{"compound": "Pd8Tl", "space_group": "I4/mmm", "method": "GFN1-xTB (tight binding)", "volume [Å³ per atom]": 17}
{"compound": "NiCoP", "space_group": "P4/nmm", "system": "(100)-plane biaxial strain: +3%", "method": "DFT (r2SCAN)", "volume [Å³ per atom]": 11}
{"compound": "VZrHfS6", "space_group": "R3", "method": "r2SCAN+D3(BJ)", "volume [Å³ per atom]": 21}
{"compound": "Ru2Cr", "space_group": "C2/m", "method": "DFT (r2SCAN)", "volume [Å³ per atom]": 13}
{"compound": "LiTaO3", "space_group": "Pnma", "system": "at 3 GPa", "method": "DFT (PBEsol)", "volume [Å³ per atom]": 10, "lab value": "LiTaO3 (R3c) at ambient pressure: volume = 10.57 Å³/atom (293 K, diffraction)"}
{"compound": "BiAuCa", "space_group": "P63mc", "method": "optB86b-vdW", "volume [Å³ per atom]": 26, "lab value": "BiAuCa (F-43m): volume = 26.80 Å³/atom (diffraction)"}
{"compound": "PbZn3S4", "space_group": "R3m", "method": "DFT (r2SCAN)", "volume [Å³ per atom]": 23}
{"compound": "Na2O8IBr", "space_group": "I-4m2", "method": "DFT-LDA", "volume [Å³ per atom]": 14}